Calculated properties

compound & symmetry & system & functional & remark & depth of the conduction band minimum below the vacuum level in semilocal DFT [eV] & semilocal ionization energy [eV] & lab value \\
\hline
HgAl2S2 & R-3m & (0001) surface & r2SCAN+rVV10 & - & 4.45 & 5.44 & - \\
ThNiSn & F-43m & (100) surface & r2SCAN+rVV10 & - & 3.71 & 4.13 & - \\
monoclinic Ga2S3 (010) surface & - & - & r2SCAN+rVV10 & - & 3.87 & 6.21 & - \\
B-type Y2O3 (20-1) surface & - & - & r2SCAN+rVV10 & - & 2.00 & 6.57 & Y2O3 (Ia-3): electron affinity = 1.84 eV \\
CuScS2 (10-12) surface & P3m1, #156 & - & r2SCAN+rVV10 & - & 4.00 & 5.06 & - \\
ZrGeTe3 & Pnma & (001) surface & r2SCAN+rVV10 & - & 4.58 & 4.75 & - \\
CuCdAlS3 (010) surface & Cm, #8 & - & r2SCAN+rVV10 & - & 4.03 & 5.12 & - \\
Nb3SeI3Br4 (0001) surface & P3m1, #156 & - & r2SCAN+rVV10 & from the mean of two unlike faces & 4.63 & 5.49 & - \\
InAl2P3 & Cc & (010) surface & r2SCAN+rVV10 & - & 3.89 & 5.75 & - \\
Zn3Te2Se (010) surface & Cc, #9 & - & r2SCAN+rVV10 & - & 3.77 & 5.49 & - \\
SrEr2O4 (001) surface & Pnma, #62 & - & r2SCAN+rVV10 & 4f levels left out & 1.41 & 5.70 & - \\
Hf2(CN2)N2 (01-11) surface & P-3m1, #164 & - & r2SCAN+rVV10 & - & 2.98 & 5.79 & - \\
PbPo & Fm-3m & (100) surface & r2SCAN+rVV10 & - & 4.19 & 4.77 & - \\
TbNbO4 (010) surface & C2/c, #15 & - & r2SCAN+rVV10 & 4f levels left out & 3.55 & 7.68 & - \\
YAlO3 (100) surface & Pnma, #62 & - & r2SCAN+rVV10 & about 0.4 eV less on a face of like energy & 0.88 & 7.12 & - \\
La3AgSiS7 (10-10) surface & P6_3, #173 & - & r2SCAN+rVV10 & - & 3.69 & 5.90 & - \\
Sr2NdRuO6 & C2/m & (11-1) surface & r2SCAN+rVV10 & from the mean of two faces 0.7 eV apart; about 1.4 eV more on a face of like energy; 4f levels left out & 2.91 & 4.08 & - \\
CsSnI3 & Pnma & (100) surface & r2SCAN meta-GGA & about 0.4 eV more on a face of like energy & 3.21 & 5.57 & CsSnI3 (Pnma): ionisation energy = 5.63 eV (powder, He I UPS after Ar sputtering) \\
Sc2MoO6 (110) surface & P4_2/mnm, #136 & - & r2SCAN+rVV10 & - & 5.14 & 7.28 & - \\
wolframite InTaO4 (010) surface & P2/c, #13 & - & r2SCAN+rVV10 & - & 3.00 & 7.29 & - \\
beta-GaO(OH) & Pmn2_1, #31 & (010) face & r2SCAN+rVV10 & - & 1.35 & 5.62 & - \\
Ag2GeSe2S (100) surface & Cmc2_1, #36 & - & r2SCAN+rVV10 & - & 4.80 & 5.38 & - \\
Y5W2O12 (11-2) surface & C2/m, #12 & - & r2SCAN+U+rVV10 & the crystal distorts in a learned potential & 2.60 & 3.85 & - \\
wurtz-kesterite Li2ZnSnS4 (010) surface & - & - & r2SCAN+rVV10 & - & 3.82 & 6.53 & - \\
BaAl2O(BO3)2 (0001) surface & R32, #155 & - & r2SCAN+rVV10 & about 2.4 eV more on a face of like energy & -0.82 & 4.31 & - \\
Sr6CaSn(BO3)6 (11-20) surface & R-3, #148 & - & r2SCAN meta-GGA & about 1.4 eV more on a face of like energy & -0.33 & 4.42 & - \\
Cd4TeSe2S & I-42m & (110) surface & r2SCAN+rVV10 & - & 4.80 & 5.88 & - \\
Ag2HgGeTe3Se (11-2) surface & Cm, #8 & - & r2SCAN+rVV10 & - & 4.78 & 4.99 & - \\
Ag2CdSiO4 (001) surface & I-4, #82 & - & r2SCAN+rVV10 & the crystal distorts in a learned potential & 5.01 & 5.21 & - \\
InAlS3 (11-20) surface & P6_1, #169 & - & r2SCAN+rVV10 & - & 3.90 & 6.76 & - \\
Al2GeTe & I-42d & (110) surface & r2SCAN+rVV10 & - & 3.79 & 5.05 & - \\
thortveitite-type Zn2V2O7 (110) surface & - & - & r2SCAN+rVV10 & about 0.7 eV more on a face of like energy & 5.23 & 7.56 & - \\